First-principles data

When α-NaAlO2 (R-3m) is calculated with DFT (PBE), the volume per atom is 9.8 Å^3/atom.
When cobaltous iodide (I-43m) is calculated with r2SCAN+U, the volume per atom is 49.8 Å^3/atom.
When Li2BaRh2 (I4/mmm) is calculated with DFT (r2SCAN), the volume per atom is 20.3 Å^3/atom.
We ran r2SCAN+rVV10 on Mg3SbAs (C2/m) and found that its volume per atom is 26.8 Å^3/atom.
We ran DFT (r2SCAN) on SrCu2P4 (Fddd) and found that its volume per atom is 18.1 Å^3/atom.
When Eu3Ge2 (P4/mbm) is calculated with DFT (PBE), the volume per atom is 28.4 Å^3/atom.
We ran DFT (r2SCAN) on NbSi (Cmcm) and found that its volume per atom is 15.3 Å^3/atom.
When CeCoRuAs2 (Cmme) is calculated with DFT (r2SCAN), the volume per atom is 17.4 Å^3/atom.
We ran DFT (r2SCAN) on Na3Mn4Te6 (C2/m) and found that its volume per atom is 30.3 Å^3/atom.
We ran HSE06+D3 on Na2LaBiTe4 (P2/m) and found that its volume per atom is 31.4 Å^3/atom.
We ran DFT (r2SCAN) on lithium orthoantimonate (I4/mmm) and found that its volume per atom is 9.1 Å^3/atom. In experiments on Li3SbO4 (P2/c), the volume is 9.49 Å³/atom (293 K, diffraction).
When Li2Fe4S7 (P1) is calculated with DFT (PBEsol), the volume per atom is 18.4 Å^3/atom.